First-principles data

Crystal; Space group; Case; expt.; Method; Remark; Result
CaF2; Fm-3m; +2% uniaxial strain along [001]; unstrained CaF2 (fluorite, Fm-3m): smallest direct gap 11.7 eV (single crystal, Γ15-Γ1 interband transition, above exciton peak, reflection spectra); DFT (PBEsol); -; calculated lowest direct band-gap energy E_dir 7.331 eV
GeTi3O8; C2; -; -; DFT (PBEsol); -; avg. NN distance at the Ti site (4 neighbors) 1.800 angstrom
YAlO3 (yttrium orthoaluminate); R32; +2% biaxial strain in (0001), no Poisson relaxation; -; MS2; -; calculated lowest direct band-gap energy E_dir 4.238 eV
PbSiF6 (lead hexafluorosilicate); R-3; (10-10) biaxial strain, ε = -1%; -; HSE06@PBE; -; calculated energy band gap 7.20 eV
LiCd2Ge; F-43m; at a pressure of 1.5 GPa; -; DFT (r2SCAN); -; calculated energy band gap 0.00 eV
CuAu-ordered In0.5Ga0.5P; -; (001) biaxial strain, ε = +1%; unstrained In0.5Ga0.5P (alloy, F-43m): highest zone-centre phonon 372 cm⁻¹ (infrared transmission); DFT (PBE); without LO-TO splitting; highest phonon wavenumber at q = 0 (without LO–TO splitting) 320 cm^-1
1T-HfTe2; P-3m1; -; -; rev-vdW-DF2; -; lowest zone-centre optic mode frequency (negative when imaginary) 95.38 cm^-1
In2Ga4AlP7; Imm2; -; -; DFT (PBEsol); -; cell volume per atom 21.6 A^3/atom
Nb2LiAgO6; R3; -; -; mBJ; doubtful; harmonic mean of the directional hole effective masses 2.637 m_0
NbFeTe3; P2_1/m; FM ordering; -; DFT (PBE); -; net spin moment 0.38 μ_B/atom
CoAl (cobalt aluminide); Cm; (010) biaxial strain, ε = -1%; unstrained CoAl (Pm-3m): band gap 0 eV (metallic, no gap); DFT (PBEsol); -; calculated energy band gap 0.00 eV
Ag9InSnSb; P4mm; +1.6% uniaxial strain along [110]; -; SevenNet-l3i5 (machine-learned potential); -; cell volume per atom 19.6 A^3/atom
Al4PAs2Sb; Amm2; -; -; GFN1-xTB (tight binding); -; lowest zone-centre optic mode frequency (negative when imaginary) -42.70 cm^-1
CdHf2; I4/mmm; -; -; rVV10; -; cell volume per atom 22.1 A^3/atom
ordered Cd0.5Zn0.5Te; P6_3mc; -; -; DFT (PBE); -; ΔE_f -0.44 eV atom⁻¹
Ga7AlSb2As6; R3; -; -; GFN1-xTB (tight binding); -; bulk modulus B 56 GPa
Ca3AsBr3; Pm-3m; -; -; PBE0@PBE; -; calculated lowest direct band-gap energy E_dir 3.307 eV
Sn2Fe4O9F2; C2/m; -; -; PBE+U; -; ΔE_f -1.89 eV atom⁻¹
Ca4P2O; I4/mmm; on the lattice of Ca4As2O; -; PET-OMat-S (machine-learned potential); -; "stiffness matrix element C44 38.56 GPa; Hill-averaged Poisson ratio 0.190; longitudinal acoustic velocity (polycrystalline average) 6.493 km/s; polycrystalline shear wave velocity 4.018 km/s; Debye temperature derived from elastic moduli 463.5 K"
Pb5HgSe5Te; P3m1; -; -; DFT (PBEsol); -; ΔE_f -0.32 eV atom⁻¹
GaMnSe2Br; P2/m; -; -; DFT (r2SCAN); not the ground state; calculated energy band gap 0.00 eV
Sc6MgCdC2; Fm-3m; -1.5% biaxial strain in the (001) plane; -; DFT (r2SCAN); -; average DOS within approximately ±0.2 eV of the Fermi level 1.052 states/eV per atom
Ti3TaSi4; Pmmm; at a pressure of 1.5 GPa; -; DFT (PBEsol); -; average DOS within approximately ±0.2 eV of the Fermi level 0.568 states/eV per atom
SnCaS2; Cmmm; -; -; DFT (PBEsol); -; ΔE_f -1.35 eV atom⁻¹
beta-tridymite SiO2; P63/mmc; -; SiO2 (α-quartz): formation enthalpy -910.7 kJ/mol (298 K, assessed for consistency with phase equilibria); PBE+D3(BJ); doubtful: it includes the strain energy of another functional's geometry; ΔE_f -2.83 eV atom⁻¹
Cs3Cl2Br; Immm; -1.2% uniaxial strain along [100]; -; DFT (PBEsol); doubtful; harmonic mean of the directional hole effective masses 1.570 m_0
ordered Cd0.25Zn0.75S; P3m1; -; Cd0.25Zn0.75S (alloy, P63mc): band gap 3.2 eV (film, optical absorption); HSE06@PBE; -; calculated lowest direct band-gap energy E_dir 2.678 eV
FeGa2S4 (iron thiogallate); P-42m; -; FeGa2S4 (P-3m1): volume 19.91 Å³/atom (diffraction); PET-OMat-S (machine-learned potential); not the ground state; cell volume per atom 21.2 A^3/atom
HfTiBa2O6; Fm-3m; -; -; revPBE; -; calculated lowest direct band-gap energy E_dir 2.321 eV
Si2N2O (disilicon dinitride oxide); Cmc2_1; (010) biaxial strain, ε = +2.4%; -; DFT (PBEsol); -; conduction-band effective mass 0.45 m_0
Co2RuSi6; P-3m1; -; -; DFT (PBEsol); -; cell volume per atom 13.2 A^3/atom
FePd; Pm-3m; -; -; PET-OMat-S (machine-learned potential); "not the ground state; without LO-TO splitting"; highest phonon wavenumber at q = 0 (without LO–TO splitting) 179 cm^-1